First-principles data

monoclinic Mg₄Ti₁₅ReN₂₀ (P2/m), neutral nitrogen vacancy defect (VN), N-rich
functional: DFT-r2SCAN
formation energy: 0.51 eV

cubic Zr₃Co₄Al₈ (Fm3̄m)
functional: DFT-r2SCAN
shear modulus: 104 GPa
Young's modulus: 252 GPa

orthorhombic Pr₂NiSn₆(150) slab (Cmmm), no spin
functional: DFT-r2SCAN
work function: 3.67 eV

rhombohedral Ba₄Ga₂TiTeO₁₂ (R3̄m)
functional: HSEsol
net magnetic moment: 0.00 μB/atom

defect chalcopyrite ZnGa2Se4 (I-4)
functional: r2SCAN+rVV10
net magnetic moment: 0.00 μB/atom

InSnI4 (Pm)
functional: DFT-r2SCAN
density: 4.24 g/cm³
cohesive energy: 2.32 eV/atom

tetragonal NiMn₄O₅ (I4/m)
functional: r2SCAN+U
largest atomic moment: 4.22 μB
magnetisation: 0.00 T
lead of parallel spins over the best other order: -76 meV per magnetic atom

orthorhombic K₃TaNb₂O₉ (Cmm2)
functional: DFT-r2SCAN
density: 5.40 g/cm³
energy above competing phases: 3 meV/atom
cohesive energy: 6.09 eV/atom

orthorhombic BOF(010) slab (Pca2₁)
functional: DFT-r2SCAN
surface energy: 0.03 J/m2

tetragonal LaAg₂VO₅ (I4/mcm)
functional: DFT-PBEsol
formation energy: -1.85 eV/atom

monoclinic HgGaO₂ (C2/m)
functional: r2SCANh
volume: 15.4 Å³/atom

trigonal AlZrNbO₆ (P321)
functional: DFT-r2SCAN
formation energy: -3.27 eV/atom

RuNbO4 (P-421m)
functional: DFT-r2SCAN
density: 6.43 g/cm³
cohesive energy: 6.12 eV/atom

monoclinic (SF₆)(F₂) (C2/m), (100) face
functional: r2SCAN+rVV10
surface energy: 0.09 J/m2

trigonal Mg₂Ni₂Ta₂O₉ (P3̄c1), neutral oxygen vacancy defect (VO), O-rich
functional: r2SCANh
formation energy: 6.23 eV

tetragonal BeSiP₂ (I4̄2d)
functional: G₀W₀@r2SCAN
computed least direct gap by G0W0 with spin-orbit coupling: 2.12 eV
computed excess of the least direct gap over the band gap by G0W0 with spin-orbit coupling: 0.00 eV

wurtz-stannite Li₂CdGeO₄
functional: DFT-r2SCAN
volume: 11.6 Å³/atom
experimental value: volume 11.65 Å³/atom (diffraction)

monoclinic SbP (P2/m)
functional: r2SCAN+rVV10
volume: 24.9 Å³/atom

hexagonal CaLaCu₄(101̄3) slab (P6/mmm)
functional: DFT-r2SCAN
surface energy: 0.96 J/m2

cubic RbBa₇Sc₄Nb₄O₂₄ (P4̄3m)
functional: DFT-PBEsol
volume: 13.8 Å³/atom

hexagonal W₂OsN(101̄0) slab (P6̄m2)
functional: DFT-PBEsol
surface energy: 3.38 J/m2

tetragonal Ba₅Zn₃O (P4/mmm)
functional: r2SCAN+rVV10
shear modulus: 18 GPa
Young's modulus: 43 GPa

tetragonal ordered Hf₀.₅Zr₁.₅Pd (P4mm)
functional: DFT-r2SCAN
volume: 19.9 Å³/atom

cubic Cs₂O (Fd3̄m)
functional: DFT-HSE06
computed least direct gap: 2.29 eV
computed band gap with spin-orbit coupling: 2.19 eV
experimental value: Cs2O (R-3m): smallest direct gap 2.2 eV (powder, 4.2 K, optical absorption), band gap 2.0 eV

Lu6Pd16In7 (Fm-3m)
functional: DFT-r2SCAN
bulk modulus: 120 GPa

cubic LiFe₃Rh₄(211) slab (Im3̄m)
functional: DFT-r2SCAN
surface energy: 2.31 J/m2

Mg7Al2W4Mo4N18H2 (P-3m1)
functional: r2SCAN+rVV10
formation energy: -1.09 eV/atom

rhombohedral Sr₂Ca₂Ni₁₃ (R3̄m)
functional: DFT-r2SCAN
density: 6.26 g/cm³
energy above competing phases: 64 meV/atom
cohesive energy: 4.02 eV/atom
states at Fermi level: 0.76 per eV per atom

monoclinic CsLa₂AgTe₄ (P2₁/c)
functional: r2SCAN+rVV10
net magnetic moment: 0.00 μB/atom

alpha-MnTe (P63/mmc), (20-23) surface
functional: DFT-r2SCAN
ionization energy: 4.81 eV
experimental value: MnTe (P63mc): ionisation energy 5 eV (film, UPS work function plus XPS valence-band maximum)

monoclinic ScTaO₄ (P2₁/c)
functional: DFT-r2SCAN
volume: 11.9 Å³/atom

Cu2Fe3S10 (P1)
functional: DFT-r2SCAN
volume: 14.3 Å³/atom